Formula, Symmetry, System, expt., Method, Computed band-gap energy [eV]
triclinic Pt2IBr3, P1, -, -, DD-RSH-CAM, 2.88
trigonal tantalum nickel arsenide TaNi2As2, P-3m1, keeping the HfNi2As2 lattice, -, HSE, 0.00
AgBS2, I-42d, -, -, M06-HF, 7.86
CuGaSeTe, I212121, -, "CuGaSeTe (I-42d): band gap 1.5 eV (film, optical transmittance and reflectance)", PBEsol0, 1.70
orthorhombic LiSb3O4Cl2, Amm2, "biaxial ε_∥ = +2%, (100) plane", -, HSE, 2.92
rhombohedral SnGe2Sb2Te6, R3m, at 4 GPa, -, r2SCAN+rVV10, 0.00
tetragonal titanium iron sulfide Ti4FeS4, I4/m, -, -, PBEsol+DMFT, 0.00
monoclinic Zn4SSeTe2, Cm, "+3% strain along [010], no Poisson relaxation", -, WC, 0.22
monoclinic Nb-Sn-Pb compound Nb10SnPb, C2/m, -1.5% axial strain in the [100] direction, -, GGA-PBEsol, 0.00
orthorhombic tin selenide SnSe, Cmc21, -, "SnSe (orthorhombic layered (GeS type), Pnma): band gap 0.8 eV (single crystal, 300 K, optical reflectance)", HSE, 0.96
monoclinic beryllium lead sulfide BePbS2, C2/m, -, -, GGA-PBEsol, 0.21
trigonal Ga2AlBAs4, P3m1, keeping the Ga2AlBP4 lattice, -, HSE, 0.85
InPSnS, R3m, -, -, HSE, 0.00
trigonal sodium lithium zinc selenide NaLiZnSe2, P3m1, -, -, AM05, 1.14
orthorhombic cesium silver iodide CsAg2I3, Immm, -, -, DFT-LDA, 1.30
rhombohedral Zn4S3Se, R3m, -, -, MN15, 4.10
monoclinic sodium thallium indium iodide Na2TlInI4, P2/m, -, -, revM06, 4.29
rhombohedral Ga8As5Sb3, R3m, -, -, HSE, 0.18
BeGePAs, I212121, -, -, HSE, 1.37
tetragonal CdHgC4N4Se4, I-4, -, -, EV93, 2.57
HgBe3S2Se2, Pmm2, -0.8% biaxial strain in the (001) plane, -, GW (G₀W₀@PBE), 2.37
monoclinic calcium tantalum oxide CaTa2O6, C2/m, -, CaTa2O6 (phase not stated): band gap 4.0 eV, PBE0, 6.48
hexagonal La2O3, -, -3% axial strain in the [11-20] direction, "unstrained La2O3 (P-3m1): band gap 5.4 eV (single crystal, optical absorption edge)", HSE, 5.23
La4CuIn3, Pmm2, "+1% uniaxial strain along [010], other dimensions held", -, HSE, 0.00